Calculated properties

HSE06 gives Ga2AlAs3 (P3m1) (+1.2% biaxial strain in the (0001) plane) a theoretical bandgap energy of 1.3 eV. PBEsol gives ε-indium(III) sulfide (biaxial ε_∥ = -1%, (11-20) plane) a theoretical bandgap energy of 0.5 eV. Measurements on unstrained In2S3 (I41/amd) find a band gap of 2.1 eV. LC-ωPBE predicts that orthorhombic Zn3Se2Te (Imm2, #44) (biaxial ε_∥ = -1.5%, (001) plane) has a theoretical bandgap energy of 6.7 eV. HISS predicts that Pt2CuZn (P4/mmm) has a theoretical bandgap energy of 0.0 eV. PBEsol gives orthorhombic NbInTlNaTe4 (I222, #23) a theoretical bandgap energy of 0.8 eV. HISS gives rhombohedral Tl4CdP4S (R3m, #160) a theoretical bandgap energy of 0.2 eV. rev-vdW-DF2 gives orthorhombic Fe8SbAs2P (Imm2, #44) a theoretical bandgap energy of 0.0 eV. WC predicts that trigonal Zn2TaTi3 (P-3m1, #164) (at the lattice parameters of Ti3TaSn2) has a theoretical bandgap energy of 0.0 eV. HSE06 predicts that orthorhombic InMg2PN4 (Pmn2_1, #31) has a theoretical bandgap energy of 3.2 eV. HISS gives trigonal Hg3Cd3Se5Te (P3m1, #156) (under biaxial strain of -1.5% in the (10-10) plane, other dimensions fixed) a theoretical bandgap energy of 0.3 eV. HSE06 gives alpha-aluminium fluoride (R-3c, #167) a theoretical bandgap energy of 10.5 eV. As measured, AlF3 (R-3c) has a band gap of 11.0 eV (approximate value). MS-B86bl predicts that tetragonal ordered Hf0.5Zr1.5Pd (P4mm, #99) (at 8 GPa) has a theoretical bandgap energy of 0.0 eV. LDA gives tetragonal Bi2PdLa (P4/nmm, #129) a theoretical bandgap energy of 0.0 eV. HSE06 predicts that cubic NiCo3 (Pm-3m, #221) (at 4.5 GPa) has a theoretical bandgap energy of 0.0 eV. LAK predicts that BaAgO4 (P-1) has a theoretical bandgap energy of 1.2 eV. r²SCAN+rVV10 predicts that L12 Pt3Zr (Pm-3m, #221) (biaxial ε_∥ = -0.75%, (001) plane) has a theoretical bandgap energy of 0.0 eV. AM05 gives orthorhombic HfSiGe2O8 (Cmmm, #65) a theoretical bandgap energy of 2.1 eV. LAK predicts that tetragonal OsBeGe (I4mm, #107) has a theoretical bandgap energy of 0.7 eV. HISS predicts that orthorhombic MoGeSi (F222, #22) (at the lattice parameters of TiGeSi) (remark: doubtful) has a theoretical bandgap energy of 0.2 eV. HSE06 gives tetragonal NbGe2 (niobium digermanide) (I4/mmm, #139) a theoretical bandgap energy of 0.0 eV. Experimentally, NbGe2 (P6222) has a band gap of 0 eV (a metal, no gap). HSE06 predicts that tetragonal In2Mg6Ca (P4/mmm, #123) has a theoretical bandgap energy of 0.0 eV. HSE06 gives tetragonal NiRu2Y3 (P4/mmm, #123) (under biaxial strain of +2% in the (110) plane, other dimensions fixed) a theoretical bandgap energy of 0.0 eV. HSE06 predicts that trigonal Al2InN3 (P-3m1, #164) (+1% uniaxial strain parallel to [1-100]) has a theoretical bandgap energy of 3.8 eV. PBEsol predicts that monoclinic Ga2Te3 (gallium(III) telluride) (Cc, #9) has a theoretical bandgap energy of 0.6 eV. Experiment gives Ga2Te3 (F-43m) a band gap of 1.3 eV.